At the DFT-LDA level, ScSbSe2Te (R3m, rhombohedral) shows a theoretical band gap of 0.25 eV. According to RPBE+D3, rock-salt rubidium fluoride (Fm-3m, cubic) has a theoretical band gap of 5.50 eV. Measurements on RbF (Fm-3m) find a band gap of 10.3 eV (NaCl structure). At the PBE0 level, MoSTe (R3m, rhombohedral) ((0001) biaxial strain, ε = -1.5%) shows a theoretical band gap of 1.47 eV. According to DFT (PBE), Co2CdO3 (C2/m, monoclinic) ((001) biaxial strain, ε = +2%) has a theoretical band gap of 0.00 eV. At the RPBE level, GaInO3 (R32, rhombohedral) ((0001) biaxial strain, ε = +1.2%) shows a theoretical band gap of 0.98 eV. Experiment gives unstrained GaInO3 (β-Ga2O3 type, C2/m) a band gap of 3.3 eV (approximate). At the GW (G0W0 from PBE) level, H2SiMoO6 (R-3, rhombohedral) shows a theoretical band gap of 2.24 eV. At the HSEsol level, SrHgPI (Pmm2) shows a theoretical band gap of 1.57 eV. At the DFT (PBE) level, Ni3PtGeSi3 (Pm, monoclinic) (under 6 GPa pressure) shows a theoretical band gap of 0.00 eV. At the BLYP level, CuPbK2I6 (Fm-3m, cubic) shows a theoretical band gap of 0.00 eV. At the DFT-LDA level, ordered Ge0.875Sn0.125 (Cm, monoclinic) shows a theoretical band gap of 0.00 eV. In experiments on Ge0.875Sn0.125 (alloy, Fd-3m), the band gap is 0.44 eV (film, 295 K, micro-photoluminescence peak of the direct band-edge emission). According to hybrid DFT (HSE06), RuGe (Pm-3m, cubic) has a theoretical band gap of 0.00 eV. Measurements on RuGe (B20 cubic, P213) find a band gap of 0.15 eV (ceramic, electrical resistivity). At the HSE06@PBE level, CaCl2 (Fm-3m) shows a theoretical band gap of 6.41 eV. When CaCl2 (Pnnm) is measured, the band gap is 10.5 eV (single crystal, XPS and quantum yield). According to revPBE, SrCaFeNbO6 (F-43m) has a theoretical band gap of 0.00 eV. At the RPBE level, berlinite aluminum phosphate (P3_221, trigonal) shows a theoretical band gap of 5.73 eV. Measurements on AlPO4 (phase not stated) find an optical gap of 8.1 eV. According to PBE+D3(BJ), BeGa2O4 (P21/m) (+2.4% biaxial strain in the (001) plane) has a theoretical band gap of 2.43 eV. At the DFT-LDA level, lead selenide (F-43m, cubic) shows a theoretical band gap of 0.30 eV. Measurements on PbSe (Fm-3m) find a band gap of 0.28 eV (direct). According to HSE06+D3(BJ), GeSiO4 (P2/m) has a theoretical band gap of 5.14 eV. According to B3LYP, CdZnO2 (Pmc21) has a theoretical band gap of 1.91 eV. At the DFT (PBEsol) level, CoFeF4 (Cmmm, orthorhombic) shows a theoretical band gap of 0.00 eV. At the DFT (PBEsol) level, TiNiGeSi (Pm) (+2% uniaxial strain along [100]) shows a theoretical band gap of 0.00 eV. According to HSE06@PBE, ordered Mg0.5Cd0.25Zn0.25O (P4/mmm, tetragonal) ((110) biaxial strain, ε = -1%) has a theoretical band gap of 1.71 eV. At the PBEsol+D3(BJ) level, rhombohedral Bi2Se3 (R-3m) shows a theoretical band gap of 0.00 eV. In experiments on it, the band gap is 0.2 eV (trigonal layered, optical measurement). According to rSCAN, rock-salt scandium nitride (under 15 GPa pressure) has a theoretical band gap of 0.19 eV. As measured, ScN (rock salt, Fm-3m) at ambient pressure has a band gap of 1.2 eV (ARPES). At the DFT-LDA level, CdPbS2 (P3m1, trigonal) (under 1.5 GPa pressure) shows a theoretical band gap of 1.00 eV. According to hybrid DFT (HSE06), InSc4AlN6 (C2/m, monoclinic) has a theoretical band gap of 2.06 eV. At the PBE0@PBE level, Hf2SnBaO6 (Amm2, orthorhombic) shows a theoretical band gap of 5.23 eV. According to DFT (PBE), lanthanum yttrium oxide (P-3m1, trigonal) (+2.25% shear deformation between [11-20] and [1-100]) has a theoretical band gap of 3.58 eV. According to PBE+D3, hcp gold (P6_3/mmc, hexagonal) ((11-20) biaxial strain, ε = -0.8%) has a theoretical band gap of 0.00 eV. Experimentally, unstrained Au (Fm-3m) has a band gap of 0 eV (a metal, no gap). At the PBE0 level, GeF4 (I4/mmm) shows a theoretical band gap of 6.92 eV. According to DFT-LDA, SnVS4 (P3m1, trigonal) ((0001) biaxial strain, ε = -1%) has a theoretical band gap of 0.00 eV. At the DFT (PBE) level, HfZr2TiO8 (C222) shows a theoretical band gap of 3.04 eV. At the DFT (PBEsol) level, Ge2SeTe (R-3m) (at 1.5 GPa) (remark: doubtful: the gap is so narrow that the bands may be crossed or inverted) shows a theoretical band gap of 0.03 eV.